Simulation summary

Within PBEsol+SOC, HfPdFeGa (space group F-43m) (remark: not the ground state) is found to have a net moment of 0.24 μB per atom.
Within HSE06, PuSb (space group Fm-3m) (+2.25% equibiaxial strain in (001), other strain components zero) is found to have a net moment of 2.49 μB per atom. In experiments on unstrained PuSb (Fm-3m), the net moment is 0.335 μB/atom (by magnetisation measurements).
Within HSE06, FePd8Cu2 (space group C2/m) (+1% (001) biaxial strain) is found to have a net moment of 0.53 μB per atom.
Within PBEsol, UPt2Al3 (space group P6/mmm) (remark: not the ground state) is found to have a net moment of 0.30 μB per atom.
Within rSCAN, MnRh2Ga (space group Fm-3m) is found to have a net moment of 1.07 μB per atom.
CoPd5 (space group Cmmm) (ferromagnetic alignment) was studied in PBEsol, where its net moment equals 0.64 μB per atom.
Mg2CuHg3O6 (space group C2/m) was studied in PBEsol+SOC, where its net moment equals 0.08 μB per atom.
Within HSE06, CrMn3Te8 (space group R-3m) is found to have a net moment of 0.99 μB per atom.
LaFeO3 (space group P4/mbm) was studied in r2SCAN, where its net moment equals 0.94 μB per atom. When LaFeO3 (orthorhombic perovskite, Pnma) is measured, the saturation moment per atom is 0.0088 μB (single crystal, in a saturating field, weak ferromagnetic moment of canted antiferromagnet, bulk).
Within r2SCAN, beta-Mn2V2O7 (space group C2/m) (-2.4% (001) biaxial strain) is found to have a net moment of 0.91 μB per atom.
Within PBEsol, Tl4MnSnF12 (space group R-3m) is found to have a net moment of 0.17 μB per atom.
U2NiZnSn2 (space group P-6m2) was studied in r2SCAN+SOC, where its net moment equals 0.94 μB per atom.
Within B3LYP, SO4 (space group C2/c) is found to have a net moment of 0.40 μB per atom.
Within PBEsol+SOC, Fe2Co2In (space group R-3m) is found to have a net moment of 1.59 μB per atom.
Within PBEsol, Mn2Cu9Sb (space group P4/mmm) (P = 4.5 GPa) is found to have a net moment of 0.68 μB per atom.
Within HISS, Cu2Sb-type MnAlGe (-2.25% (001) biaxial strain) is found to have a net moment of 1.06 μB per atom. In experiments on unstrained MnAlGe (Cu2Sb type, P4/nmm), the saturation moment per atom is 0.567 μB (spontaneous moment).